Simulation summary

According to PBEsol, MgCdGa (space group F-43m, no. 216) has a volume of 21.6 Å³/atom.

At the r2SCAN level, KCu6Se5 (space group P-4m2, no. 115) shows a volume of 19.7 Å³/atom.

According to r2SCAN+rVV10, Ba4As2O (space group I4mm, no. 107) has a volume of 32.5 Å³/atom.

According to r2SCAN, RbOH·H2O (space group Cm) has a volume of 11.7 Å³/atom.

At the r2SCAN+rVV10 level, Cs3Zr4Se8 (space group R-3m, no. 166) shows a volume of 29.2 Å³/atom.

At the r2SCAN+rVV10 level, BaPTe3 (space group P2_1/c, no. 14) shows a volume of 35.0 Å³/atom.

According to r2SCAN, CaFeN (space group P4_2/mmc, no. 131) has a volume of 15.6 Å³/atom.

At the r2SCAN+D4 level, GeTe (space group Pnma) shows a volume of 28.7 Å³/atom. Experimentally, GeTe (Fm-3m) has a volume of 27.27 Å³/atom (diffraction).

According to r2SCAN, HfCdBi (space group P4/nmm) has a volume of 24.8 Å³/atom.

At the r2SCAN level, Pd3CuH2 (space group P-4m2, no. 115) shows a volume of 10.6 Å³/atom.

At the r2SCAN level, Ti6BP2 (space group P-62m, no. 189) shows a volume of 14.0 Å³/atom.

According to r2SCAN, NaSrCu2P2 (space group P-3m1, no. 164) has a volume of 19.6 Å³/atom.

According to r2SCAN+rVV10, HfBO (space group P-3m1, no. 164) has a volume of 11.8 Å³/atom.

According to r2SCAN, MgTaN2 (space group P6_3/mmc, no. 194) has a volume of 10.3 Å³/atom.

At the r2SCAN+rVV10 level, Ag3GeS3Cl (space group P2_1, no. 4) shows a volume of 21.6 Å³/atom.

At the r2SCAN level, Rh2IrZnAl2 (space group Amm2) shows a volume of 13.3 Å³/atom.

At the r2SCAN level, hexagonal silver(I) oxide shows a volume of 14.2 Å³/atom. Experiment gives Ag2O (Pn-3m) a volume of 17.50 Å³/atom (diffraction).

According to r2SCAN, LiScAuAl (space group F-43m) has a volume of 16.4 Å³/atom.

At the PBE level, Ba2IrC2 (space group P-3m1, no. 164) shows a volume of 23.9 Å³/atom.

At the r2SCAN level, K3Cu3S4 (space group P-6m2) shows a volume of 24.6 Å³/atom.

At the r2SCAN+rVV10 level, KHfSeS (space group P21/m) shows a volume of 23.1 Å³/atom.

According to r2SCAN+rVV10, LiLaO2 (space group P4/nmm, no. 129) has a volume of 12.9 Å³/atom.

According to PBEsol, RbSm2CuSe4 (space group Cmcm, no. 63) has a volume of 26.4 Å³/atom. Experiment gives it a volume of 27.01 Å³/atom (diffraction).

At the r2SCAN level, TlFeF4 (space group P4/mmm) shows a volume of 16.0 Å³/atom.

According to r2SCAN, Ba7NiGe (space group P-6m2, no. 187) has a volume of 52.2 Å³/atom.

According to r2SCAN, sodium lanthanum oxide (space group R-3m, no. 166) has a volume of 16.1 Å³/atom.

According to r2SCAN, NeIr4P12 (space group Im-3, no. 204) has a volume of 15.4 Å³/atom.

According to r2SCAN+rVV10, Zr2CN (space group R-3m, no. 166) has a volume of 12.5 Å³/atom.

At the r2SCAN level, TbNiAl4Ge2 (space group R-3m, no. 166) shows a volume of 18.4 Å³/atom.

According to r2SCAN, Ba2ZnTeO6 (space group C2/m, no. 12) has a volume of 14.1 Å³/atom.

According to r2SCAN+rVV10, SrZn2As2 (space group P-3m1) has a volume of 22.1 Å³/atom.

According to r2SCAN, KLiZnS2 (space group P3m1, no. 156) has a volume of 20.8 Å³/atom.